CaMoO4 [I41/amd] / r2SCAN / bulk modulus 80 GPa [measured: CaMoO4 (powellite, I41/a): bulk modulus = 81 GPa (single crystal, 298 K, adiabatic)]
triclinic Li$_4$Ge$_5$O$_{12}$ [No. 2] / r2SCAN+rVV10 / bulk modulus 93 GPa
rhombohedral Zn$_{16}$AuZr$_2$ [No. 160], (0001) surface plane / r2SCAN / surface energy 1.17 J/m2
tetragonal Rh$_2$LaGe$_2$ [No. 139], neutral vacancy on the La sublattice (VLa) / r2SCAN with the RPA's correction / energy of a vacancy of La with the RPA's correction 4.31 eV
monoclinic MoZrSb$_4$ [No. 8] / r2SCAN / density 7.97 g/cm³ / energy above competing phases 18 meV/atom / cohesive energy 3.88 eV/atom / states at Fermi level 0.07 per eV per atom
orthorhombic GaLiSe$_2$ [No. 33] / G₀W₀@r2SCAN (with r2SCAN's spin-orbit coupling added) / calculated least direct gap by G0W0 with spin-orbit coupling 3.67 eV / calculated excess of the least direct gap over the band gap by G0W0 with spin-orbit coupling 0.00 eV
SrGa2Se4 [Cccm] / G0W0 with spin-orbit coupling / calculated band gap 3.35 eV
trigonal WN$_{18}$ [No. 147], Tc atom occupying a W lattice site (TcW) / the study of a defect in DD-RSH-CAM (with r2SCAN+rVV10's lattice and size correction) / defect's donor level by DD-RSH-CAM, below the conduction-band bottom 3.61 eV / defect's acceptor level by DD-RSH-CAM, above the valence-band top 2.22 eV / defect's deepest level by DD-RSH-CAM, from the nearer band edge 1.94 eV
tetragonal CdMgSi$_2$P$_4$ [No. 82] / r2SCAN+rVV10 / formation energy -0.40 eV/atom
Sr2CaMoO6 [P21/c] / r2SCAN / density 4.90 g/cm³ / energy above competing phases -21 meV/atom / cohesive energy 5.77 eV/atom
post-perovskite RhCaO$_3$ / PBEsol / volume 10.9 Å³/atom
orthorhombic GaRe$_8$Ce$_8$Ca$_7$H$_{48}$ [No. 44] / r2SCAN+U (remark: the magnetic order is undecided) / magnetic moment 0.10 μB/atom
orthorhombic Sn$_2$Cd$_4$Sr [No. 65], (0 4 1) surface plane / r2SCAN (remark: on (041), C next to Sr, H to Sn) / energy of CH4's fragments side by side in r2SCAN 2.08 eV
orthorhombic FeLa$_2$O$_5$ [No. 62] / r2SCAN+U / density 5.66 g/cm³ / energy above competing phases 82 meV/atom / states at Fermi level 0.09 per eV per atom
beta-V$_2$Pb$_3$O$_8$ / HSE06 / calculated band gap 4.16 eV
cubic GaY$_4$Se$_3$ [No. 221] / r2SCAN / formation energy -1.77 eV/atom
triclinic ReP$_4$ [No. 2], carriers: electrons / HSE06 / electron mass in HSE06, in the lightest direction 0.13 mₑ / electron mass in HSE06, in the heaviest direction 0.76 mₑ / assured density-of-states mass of the electrons in HSE06 0.52 mₑ / complexity factor of the electrons in HSE06 2.9 / assured complexity factor of the electrons in HSE06 2.9 / least vertical distance from the electrons' band to the next, near its edge, in HSE06 0.93 eV
rhombohedral Sn$_2$K$_2$O$_3$ / r2SCAN+rVV10 / density 4.16 g/cm³ / energy above competing phases 8 meV/atom / cohesive energy 4.10 eV/atom [measured: density = 3.98 g/cm³ (rhombohedral)]
tetragonal Ag$_2$CaO$_4$ [No. 88] / r2SCAN / electronic permittivity by r2SCAN 7.41
Ca2LaCd3 [Cmmm], (010) surface / r2SCAN / adsorption energy of whole NH3 in r2SCAN -0.77 eV
hexagonal TiZr$_2$N [No. 194], (10-16) surface plane / r2SCAN / surface energy 1.96 J/m2
monoclinic ZrKS$_2$F [No. 11] / r2SCAN / magnetic moment 0.00 μB/atom
cubic La$_3$SiBr$_3$ [No. 214] / r2SCAN / shear modulus 18 GPa / Young's modulus 45 GPa
monoclinic NbFeO$_4$ [No. 12] / HSE06 / calculated band gap 3.67 eV [measured: NbFeO4 (alloy, Pbcn): band gap = 2.08 eV (photoelectrochemical spectral response)]
orthorhombic VYO$_4$ [No. 63], (0 1 1) surface plane / r2SCAN / surface energy 0.83 J/m2
tetragonal Nd$_2$BaS$_4$ [No. 122], (1 1 0) surface plane / r2SCAN+rVV10 / surface energy 0.88 J/m2
tetragonal Sn$_2$ZnMgAs$_4$ [No. 82] / r2SCAN+rVV10 / share of the equilibrium shape on {001} 1.7 %
monoclinic GaPt$_3$Pd$_6$ [No. 11], (3 1 -1) surface plane / r2SCAN / work function 5.23 eV
monoclinic CdKI$_3$ [No. 15] / a hybrid's calculation of manganese's light (HSE06 ΔSCF on r2SCAN+U's structure, scaled to measurement) / energy of Mn²⁺'s emission 2.248 eV
Mg4Al6O12Te [I-43m], (110) surface / r2SCAN (remark: may be polar) / surface energy 1.76 J/m2
orthorhombic ZnBaO$_2$ [No. 63], (1 3 2) surface plane / r2SCAN / surface energy 0.80 J/m2
UHfZr2N4 [R3m] / r2SCAN / density 10.82 g/cm³ / energy above competing phases 17 meV/atom / cohesive energy 7.16 eV/atom / states at Fermi level 0.39 per eV per atom